First-principles data

Calculations on a two-dimensional (2D) nanosheet of MgCl2 (fixed MgBr2 cell) with AM05 (remark: without LO-TO splitting) yield a top optical phonon of 358 cm⁻¹.
Calculations on In3GaSe3S (P3m1) with PET-OMat-S+D3(BJ) (machine-learned potential) (remark: without LO-TO splitting) yield a top optical phonon of 278 cm⁻¹.
Calculations on beta-Sn (I41/amd, #141) ((001)-plane biaxial strain: +1%) with GGA-PBEsol (remark: without LO-TO splitting) yield a top optical phonon of 125 cm⁻¹. Experiment gives unstrained Sn (beta-Sn, body-centred tetragonal, I41/amd) a highest zone-centre phonon of 125.1 cm⁻¹ (300 K, Raman scattering).
Calculations on a sheet of Bi2Te3 with LDA (remark: without LO-TO splitting) yield a top optical phonon of 154 cm⁻¹.
With GGA-PBE, we obtain for Hg4Zn4S7Se (P3m1) (-4.5% uniaxial strain along [0001]) (remark: without LO-TO splitting) a top optical phonon of 326 cm⁻¹.
With SevenNet-0 (machine-learned potential), we obtain for CdGa5P4 (R3m, #160) (remark: without LO-TO splitting) a top optical phonon of 328 cm⁻¹.
With revPBE, we obtain for cubic Laves phase Au2Pb (remark: without LO-TO splitting) a top optical phonon of 162 cm⁻¹.
With EAM (force field), we obtain for Ni2AgCu (Fm-3m, #225) (remark: without LO-TO splitting) a top optical phonon of 221 cm⁻¹.
With GGA-PBE, we obtain for CdZnSSe (P3m1) (+2.4% biaxial strain in the (0001) plane) (remark: without LO-TO splitting) a top optical phonon of 274 cm⁻¹.
With GGA-PBE, we obtain for PbTiO3 (Pm-3m) (on the lattice of PbHfO3) (remark: without LO-TO splitting) a top optical phonon of 384 cm⁻¹. When unstrained PbTiO3 (tetragonal perovskite, P4mm) is measured, the highest zone-centre phonon is 626.8 cm⁻¹ (ceramic, 300 K, unpolarised Raman).
With Stillinger-Weber (force field), we obtain for wurtzite CdSe (-0.5% uniaxial deformation along [0001]) (remark: without LO-TO splitting) a top optical phonon of 260 cm⁻¹.
With SevenNet-0 (machine-learned potential), we obtain for Mg3Na2P2S (P4/mmm, #123) ((001)-plane biaxial strain: -1.6%) (remark: without LO-TO splitting) a top optical phonon of 367 cm⁻¹.
With MACE-MPA-0 (machine-learned potential), we obtain for CsScPBr (R3m) (remark: without LO-TO splitting) a top optical phonon of 265 cm⁻¹.
With PET-OMat-S (machine-learned potential), we obtain for YSc6AlN8 (C2/m) (remark: without LO-TO splitting) a top optical phonon of 640 cm⁻¹.
With PBE+D3(BJ), we obtain for WMoS4 (P-6m2, #187) ((0001)-plane biaxial strain: +1%) (remark: without LO-TO splitting) a top optical phonon of 463 cm⁻¹.
Calculations on TaNbMo2P4 (Pmm2, #25) with PET-OMat-S (machine-learned potential) (remark: without LO-TO splitting) yield a top optical phonon of 408 cm⁻¹.
With r²SCAN, we obtain for Mg2CdZn2Te5 (Imm2, #44) (remark: without LO-TO splitting) a top optical phonon of 296 cm⁻¹.
Calculations on VMoTe2 (P-3m1, #164) with MACE-MPA-0 (machine-learned potential) (remark: without LO-TO splitting) yield a top optical phonon of 162 cm⁻¹.
With AM05, we obtain for osbornite (TiN) (remark: without LO-TO splitting) a top optical phonon of 537 cm⁻¹.
Calculations on rutile ZnF2 (P42/mnm, #136) (-0.8% uniaxial deformation along [100]) with GGA-PBEsol (remark: without LO-TO splitting) yield a top optical phonon of 508 cm⁻¹. In experiments on unstrained ZnF2 (rutile, P42/mnm), the highest zone-centre phonon is 522 cm⁻¹ (single crystal, B2g, Raman).
Calculations on PbSiGe2 (R3m, #160) with PET-MAD-S 1.6 (machine-learned potential) (remark: without LO-TO splitting) yield a top optical phonon of 371 cm⁻¹.
With PET-OMat-S (machine-learned potential), we obtain for Na3As (P63/mmc, #194) (remark: without LO-TO splitting) a top optical phonon of 201 cm⁻¹.
Calculations on TaCuAl2 (I-4m2, #119) with MACE-MPA-0 (machine-learned potential) (remark: without LO-TO splitting) yield a top optical phonon of 342 cm⁻¹.
Calculations on YNi2P2 (I4/mmm, #139) with GGA-PBEsol (remark: without LO-TO splitting) yield a top optical phonon of 405 cm⁻¹.
With RPBE, we obtain for rock-salt NbC (Fm-3m) (remark: without LO-TO splitting) a top optical phonon of 512 cm⁻¹. Experimentally, it has a zone-centre TO phonon of 567 cm⁻¹ (zone-centre optical mode, TO and LO not distinguished).
With LDA, we obtain for LiRh (P-6m2, #187) ((0001)-plane biaxial strain: -2%) (remark: without LO-TO splitting) a top optical phonon of 472 cm⁻¹.
Calculations on Ta2O5 (Cmmm, #65) (-2.4% strain along [001], no Poisson relaxation) with GGA-PBE (remark: without LO-TO splitting) yield a top optical phonon of 840 cm⁻¹.
With PET-MAD-S 1.6 (machine-learned potential), we obtain for Cu2AuIn (F-43m, #216) (remark: without LO-TO splitting) a top optical phonon of 160 cm⁻¹.
Calculations on CoTi (Pm-3m) with GGA-PBEsol (remark: without LO-TO splitting) yield a top optical phonon of 239 cm⁻¹.
Calculations on Ga2AsBi (P-4m2, #115) ((110)-plane biaxial strain: -2.25%) with AM05 (remark: without LO-TO splitting) yield a top optical phonon of 233 cm⁻¹.
Calculations on Al4Se3S (P3m1, #156) with PBE+D3(BJ) (remark: without LO-TO splitting) yield a top optical phonon of 471 cm⁻¹.
Calculations on ZnSiO3 (C2/m) with MACE-MPA-0 (machine-learned potential) (remark: without LO-TO splitting) yield a top optical phonon of 868 cm⁻¹.